DFT results

## YSc2N3 (Pmmn), (100) surface, 6.5 Å film
HISS results
calculated smallest direct gap: 2.322 eV

## ordered CdSe$_{0.8}$Te$_{0.2}$(100) surface (I-4), 14.6 Å thick
PBEsol results
calculated smallest direct gap: 0.773 eV
experimental value: CdSe0.8Te0.2 (alloy, P63mc): band gap 1.56 eV (film, optical absorption)

## GaIn$_{2}$AsSb$_{2}$(100) surface (I-4m2), 11.0 Å thick
r2SCAN+D3(BJ) results
calculated smallest direct gap: 0.697 eV

## Tl$_{2}$SrO$_{2}$ (R-3m), two-dimensional (2D) nanosheet, 3-layer slab
HISS results
calculated smallest direct gap: 2.910 eV

## Zn$_{4}$MgSe$_{4}$Te(010) surface (Imm2), 8.2 Å thick
HSE12 results
calculated smallest direct gap: 2.909 eV

## Ga$_{4}$InNAs$_{4}$(11-20) surface (R3m), 3.9 Å thick
LDA results
calculated smallest direct gap: 1.899 eV

## ZrCu$_{2}$Na$_{2}$S$_{4}$(010) surface (C2/m), 7.4 Å thick
AM05 results
calculated smallest direct gap: 1.484 eV

## Zr2N2Se (P63/mmc), (10-11) surface, 12.2 Å film
HSE06 results
calculated smallest direct gap: 1.893 eV

## SnBe$_{2}$GeP$_{4}$ (I-4)
LDA results
calculated smallest direct gap: 1.117 eV

## BaMgF$_{4}$ (barium magnesium fluoride) (Cmcm), (010) surface, 14.4 Å thick
r²SCAN results
calculated smallest direct gap: 7.709 eV
experimental value: bulk BaMgF4 (Cmc21): optical gap 9.5 eV (absorption onset from transmission and excitation spectra)

## GeSbTe (Pnna)
HISS results
calculated smallest direct gap: 1.435 eV
hole mass (harmonic mean over directions): 0.642 m_e

## HgCsFCl$_{2}$(010) surface (P2$_{1}$/m), 4.5 Å thick
r²SCAN results
remark: doubtful: the cells may differ in a second way, such as a distortion that only some of them made, so their differences needn't come from the stated change
calculated smallest direct gap: 3.871 eV